{"formula": "β-ditantalum nitride", "case": "uniaxial [0001] strain of +1.2%", "xc": "PET-OMat-S (machine-learned potential)", "volume [Å³ per atom]": 14}
{"formula": "Pb7S6Se", "sg": "C2/m", "case": "+2% uniaxial strain along [001], other dimensions held", "xc": "r2SCAN", "directionally averaged hole effective mass (harmonic mean) [m_0]": 0.158, "strain energy [meV per atom]": 2.782, "uniaxial stress (+ tensile, − compressive) [GPa]": 1.635}
{"formula": "Pd8SiGe3", "sg": "P-6m2", "xc": "PBE", "density [g cm⁻³]": 10.02, "mean nearest-neighbour distance [Å]": 2.576, "a-axis lattice constant [Å]": 4.279, "lattice parameter c [Å]": 11.47, "average Pd-site bond length (first coordination sphere) [Å]": 2.815}
{"formula": "NaMgAs", "sg": "P4/nmm", "xc": "PBEsol", "bulk modulus [GPa]": 35}
{"formula": "GeCPb6", "sg": "Cm", "xc": "LAK", "DOS near EF (about ±0.2 eV) [states/eV per atom]": 0.405}
{"formula": "CoCuAl2", "sg": "P4/mmm", "xc": "PBE", "remark": "without LO-TO splitting", "highest Γ-point phonon frequency [cm⁻¹]": 345}
{"formula": "K2Hg2PSb", "sg": "P-6m2", "xc": "MACE-MPA-0+D3(BJ) (machine-learned potential)", "Hill-averaged shear modulus GH [GPa]": 15.81, "Young's modulus (Voigt–Reuss–Hill average) [GPa]": 40.10, "stiffness matrix element C11 [GPa]": 82.26, "stiffness matrix element C12 [GPa]": 44.68, "stiffness matrix element C13 [GPa]": 13.52, "stiffness matrix element C33 [GPa]": 22.16}
{"formula": "Co3Cu3Al2", "sg": "Fmmm", "xc": "r2SCAN", "remark": "doubtful: it includes the strain energy of another functional's geometry", "formation enthalpy [eV per atom]": -0.1}
{"formula": "Cd2PbSe3", "sg": "I-4m2", "xc": "MS2", "remark": "doubtful", "directionally averaged hole effective mass (harmonic mean) [m_0]": 0.432}
{"formula": "Cd2Zn3S3Se2", "sg": "R3m", "case": "uniaxial [0001] strain of +3%", "xc": "PBEsol", "volume [Å³ per atom]": 23}
{"formula": "Al2AsSbO8", "sg": "P222", "xc": "SevenNet-0+D3(BJ) (machine-learned potential)", "remark": "without LO-TO splitting", "highest Γ-point phonon frequency [cm⁻¹]": 830}
{"formula": "TaVO5", "sg": "Pm", "xc": "HSEsol", "calculated band gap [eV]": 1.7}
{"formula": "Li2IrReO6", "sg": "R3", "case": "biaxial ε∥ = -2%, (0001) plane", "xc": "PBEsol", "strain along the (0001) plane normal [%]": 2.219}
{"formula": "α-quartz-type ferric phosphate", "sg": "P3_121", "xc": "HSE06", "remark": "not the ground state", "maximum atom-resolved spin moment [μ_B]": 4.207, "experiment": "FePO4 (Pnma): ordered moment 4.15 μB (for Fe, at 2 K, by neutron diffraction, on a powder)"}
{"formula": "ZrTaCSi", "sg": "R3m", "xc": "PBEsol", "DOS near EF (about ±0.2 eV) [states/eV per atom]": 0.607, "⟨vF⟩ [10⁵ m/s]": 4.286}
{"formula": "Al2SeS", "case": "freestanding sheet, in-plane εxx = εyy = +1.5%", "xc": "MACE-MPA-0 (machine-learned potential)", "strain energy [meV per atom]": 3.931, "mean in-plane 2D stress (positive = tensile) [N/m]": 1.349}
{"formula": "Sb2FeAlO6", "sg": "C2/m", "xc": "PBE", "remark": "doubtful: it includes the strain energy of another functional's geometry", "formation enthalpy [eV per atom]": -1.4}
{"formula": "dihydrogen selenide", "sg": "P4_2nm", "xc": "GW (G₀W₀@PBE)", "calculated min. direct gap [eV]": 5.577}
{"formula": "c-boron nitride", "case": "uniaxial [110] strain of -2.4%", "xc": "PBE", "remark": "without LO-TO splitting", "highest Γ-point phonon frequency [cm⁻¹]": 1085, "experiment": "unstrained BN (zinc blende (cubic), F-43m): highest zone-centre phonon 1056 cm⁻¹ (Raman scattering)"}
{"formula": "Ga3PAs2", "sg": "P3m1", "xc": "LDA", "volume [Å³ per atom]": 21}
{"formula": "Rb2PdCl4", "sg": "P4/mmm", "case": "on the lattice of Cs2PdCl4", "xc": "HSE06@PBE", "calculated band gap [eV]": 3.3}
{"formula": "antifluorite beryllium carbide", "case": "uniaxial [110] strain of +3%", "xc": "PBEsol", "static relative permittivity": 15}
{"formula": "Ti4Al2CN", "sg": "P-3m1", "case": "at a pressure of 2.5 GPa", "xc": "PBEsol", "relative change in volume ΔV/V0 [%]": -1.558}
{"formula": "GeSi2O6", "sg": "C2", "case": "+2% axial strain along [001] at fixed cross-section", "xc": "PBE", "CBM effective mass [m_0]": 0.64}